According to HSE06, BLaO5Si (space group Pc) has an average volume per atom of 11.8 A^3/atom. As measured, BLaO5Si (P31) has a volume of 11.33 Å³/atom (diffraction). According to derived from displacements and Berry phases for the dielectric response (r2SCAN+U), Cu2NiO4Ti (space group C2/m) has an ω_min of the polar optical modes of 96 cm-1. According to r2SCAN+rVV10 with the gap of HSE06, with independent particles, Be2InLiTe4 (space group I-4) has a largest principal refractive index in the long-wavelength limit of 2.69 and a Wemple–DiDomenico oscillator energy of 4.8 eV. At the r2SCAN level, Ga3InN4 (space group P6_3mc) shows a B0 of 180 GPa. According to HSE06, IrScTe (space group F-43m) has an average volume per atom of 20.6 A^3/atom. At the r2SCAN+U level, a (11-1)-oriented GdNiO2 surface (space group C2/m) shows a surface energy per unit area of 0.75 J m⁻². At the HSE06 level, wurtzite carborundum shows a calculated bandgap of 3.16 eV. Experimentally, SiC (P63mc) has a band gap of 3.2 eV (2H). According to r2SCAN, the (111) surface of Sc4PtAu3 (space group Im-3m) has a surface energy per unit area of 1.35 J m⁻². At the rev-vdW-DF2 level, germanium ditelluride (space group P-3m1) shows an average volume per atom of 27.8 A^3/atom. According to r2SCAN, MgNb2O4 (space group Pnnm) has a B0 of 178 GPa. At the r2SCAN level, AlCuGa (space group F-43m) shows an average volume per atom of 15.6 A^3/atom. At the PBEsol level, LiMg6B2 (space group P3m1) shows an average volume per atom of 17.4 A^3/atom. According to r2SCAN+DMFT at 600 K with no U on the anions and a fixed double counting, FeMn4Te5 (space group R-3m) (double counting: fixed, bands: r2scan, kelvin: 600, wavelength: 5000) (remark: as a metal, which may be false) has an energy gap of the paramagnetic phase in the DMFT optical-response calculation of 0.0 eV, a reflectivity at 5000 nm (DMFT) of 71 %, a DMFT absorption coefficient at 5000 nm of 14.5 per μm, a DMFT optical spectral weight below 0.5 eV relative to band theory of 53 %, a DMFT solar absorptance of a flat surface of 55 % and a visible light transmittance of a 10 nm metal film (DMFT) of 41 %. According to PBEsol, BeLiSi (space group P6_3/mmc) has a B0 of 70 GPa. According to r2SCAN+rVV10, AsCF7O (space group P1) has a mass density of 3.12 g/cm3 and an atomization energy per atom of 4.03 eV per atom. According to r2SCAN, O4PtTi (space group I4_1md) has a calculated bandgap of 1.03 eV.